Computed values

As measured, undoped SnZnLi2Se4 (monoclinic, Pc) has a band gap of 1.87 eV. Calculations on substitutional Pb on the Li site (site 1 of 2) in wurtz-kesterite SnZnLi<sub>2</sub>Se<sub>4</sub> (1 in 8) with r2SCAN+rVV10 yield a calculated largest spacing between adjacent energy levels near the Fermi level of 1.131 eV and a calculated E<sub>LUMO</sub> − E<sub>HOMO</sub> of 0.207 eV.

Calculations on a neutral I vacancy (2-fold site) in MnRbI<sub>3</sub> in P-1 (30-atom cell) with DD-RSH-CAM yield a calculated E<sub>LUMO</sub> − E<sub>HOMO</sub> of 3.103 eV, a M<sub>tot</sub> per cell of 1 Bohr magnetons and a max. atomic spin moment m<sub>s</sub> of 4.822 Bohr magnetons.

With r2SCAN+SOC, we obtain for a neutral N vacancy in niobium nitride in P-62m (36-atom cell) a N(E) within ~0.4 eV of E<sub>F</sub> of 0.230 states/eV per atom.

Calculations on AlMnF<sub>5</sub> in Cmcm with PBEsol+DMFT yield a largest persistent d-electron local moment in the paramagnet of 4.924 Bohr magnetons and a highest instantaneous on-site magnetic moment of the d electrons of 4.931 Bohr magnetons.

Calculations on the (010) surface of GeSiCSn in Pmm2 (5.6 Å film) with HSE06 yield a N(E) within ~0.2 eV of E<sub>F</sub> of 0.310 states/eV per atom.

Calculations on PtMn<sub>3</sub>S<sub>8</sub> in R-3m with PBEsol+DMFT yield a largest persistent d-electron local moment in the paramagnet of 3.194 Bohr magnetons and a highest instantaneous on-site magnetic moment of the d electrons of 3.421 Bohr magnetons.

With PET-OMAD-S (machine-learned potential), we obtain for β′-Cu<sub>4</sub>Ti a c<sub>44</sub> of 86.11 GPa, a ν<sub>VRH</sub> of 0.328, an isotropic aggregate V<sub>P</sub> of 5.100 km/s, a polycrystalline shear wave velocity of 2.580 km/s and an elastic Debye temperature θ<sub>D</sub> of 374.6 K.

Calculations on the (11-20) surface plane of CuSrO<sub>6</sub>I in P312 (7.7 Å film) with GGA-PBEsol yield a work function Φ of 6.27 eV.

With GGA-PBEsol, we obtain for ordered Zn<sub>0.5</sub>Cd<sub>0.5</sub>S in Pm a volume per atom of 21.9 Å³/atom.

Calculations on Ti<sub>2</sub>Br<sub>3</sub>ClI<sub>2</sub> in Pm with LDA (remark: doubtful: the cells may differ in a second way, such as a distortion that only some of them made, so their differences needn't come from the stated change) yield a N(E) within ~0.4 eV of E<sub>F</sub> of 1.010 states/eV per atom.

With GGA-PBEsol, we obtain for neutral Ge on the Al site (next to 3 Ge and 1 Pt) in Al<sub>6</sub>PtY<sub>2</sub>Ge<sub>4</sub> in R-3m (52-atom cell, from the pure elements) a formation energy of 1.05 eV.

Calculations on a 2D form of AgSeO3 in P21/m (2L) with r2SCAN+rVV10 yield a cleaving energy of 0.64 J m-2.

Calculations on Cs2CdGeSO3 in P1 with GGA-PBEsol yield a volume per atom of 22.1 Å³/atom.

With HSE06, we obtain for the (1 1 0) surface plane of AgAuYMg in F-43m (9.7 Å film) a work function Φ of 3.28 eV.

With r²SCAN, we obtain for Al<sub>3</sub>GaLa<sub>3</sub> in P-1 (remark: doubtful: the cells may differ in a second way, such as a distortion that only some of them made, so their differences needn't come from the stated change) a unit-cell edge length a of 4.729 Å, a unit cell dimension b of 6.060 Å and a c-axis length of 14.18 Å.

With r2SCAN+D3(BJ), we obtain for ordered Mo<sub>0.5</sub>W<sub>0.5</sub>Te<sub>2</sub> in Pmn2<sub>1</sub> a volume per atom of 26.0 Å³/atom.

As measured, MgZnO2 (alloy, P63mc) has a band gap of 4.5 eV (film). Calculations on MgZnO2 in P4/nmm with HISS yield a calculated VBM–CBM gap of 4.93 eV.

With GGA-PBEsol, we obtain for the (11-20) surface plane of TlBa<sub>2</sub>PCl<sub>2</sub> in P-6m2 (4.4 Å film) a surface energy per unit area of 0.35 J m-2.

Calculations on ScZrRuAg in P4mm with PET-OMat-S (machine-learned potential) yield a Hill shear modulus of 36.87 GPa, an E<sub>Hill</sub> of 98.87 GPa, a c<sub>11</sub> of 180.8 GPa, a c<sub>12</sub> of 62.25 GPa, a c<sub>13</sub> of 88.46 GPa and a c<sub>33</sub> of 110.2 GPa.

In experiments on AgGaO2 (R-3m), the band gap is 2.4 eV (α). Calculations on α-silver gallium oxide with DSH yield a calculated largest spacing between adjacent energy levels near the Fermi level of 2.496 eV and a calculated E<sub>LUMO</sub> − E<sub>HOMO</sub> of 2.496 eV.

With r²SCAN, we obtain for AgPd<sub>2</sub>Sb in Fm-3m a formation energy of -0.30 eV/atom.

Calculations on Al substituting for In in Yb2InGe2 in P4/mbm (1 in 6) with r²SCAN (remark: doubtful: two programs disagree under PBEsol) yield a N(E) within ~0.4 eV of E<sub>F</sub> of 4.655 states/eV per atom.

Calculations on V6MoAl in Pm-3 with HSE06 yield a N(E) within ~0.4 eV of E<sub>F</sub> of 0.701 states/eV per atom.

With r²SCAN, we obtain for a neutral Br vacancy in a sheet of bismuth selenobromide (36-atom cell) (remark: doubtful) an E<sub>vac</sub> − E<sub>VBM</sub> of 5.30 eV.

With r²SCAN, we obtain for the (0 1 0) surface plane of silicon in P2<sub>1</sub>/m (9.6 Å film, hydrogen-capped) (remark: doubtful: the cell isn't fully relaxed) an E<sub>vac</sub> − E<sub>VBM</sub> of 5.11 eV.

Calculations on the (010) surface of Cd4HgSeTe4 in Cm (9.1 Å film) with LDA yield a surface energy per unit area of 0.32 J m-2.

Calculations on the (10-10) surface plane of In<sub>3</sub>Ca<sub>4</sub> in R-3 (8.3 Å film) with LDA (remark: doubtful: it includes the strain energy of another functional's geometry) yield a surface energy per unit area of 0.92 J m-2.

With r2SCAN+D3(BJ)-ATM, we obtain for a neutral Sc vacancy in AlSc<sub>6</sub>N<sub>7</sub> in R-3 (28-atom cell, from the pure elements) a formation energy of 10.21 eV.

With HSE06, we obtain for ZnCa<sub>3</sub>O<sub>4</sub> in Pmn2<sub>1</sub> a calculated largest spacing between adjacent energy levels near the Fermi level of 3.976 eV and a calculated E<sub>LUMO</sub> − E<sub>HOMO</sub> of 3.976 eV.

With r²SCAN, we obtain for inverse perovskite Sr<sub>3</sub>GeO in Pnma a calculated VBM–CBM gap of 0.63 eV.

Calculations on Bi<sub>3</sub>Sn<sub>2</sub>In<sub>5</sub>Au<sub>5</sub> in R3m with PET-OMAD-S (machine-learned potential) yield a c<sub>44</sub> of 10.99 GPa and a ν<sub>VRH</sub> of 0.433.

With r²SCAN, we obtain for a neutral Ta vacancy in Ta<sub>2</sub>ScBa<sub>3</sub>O<sub>9</sub> in P-3m1 (30-atom cell) a N(E) within ~0.4 eV of E<sub>F</sub> of 0.630 states/eV per atom.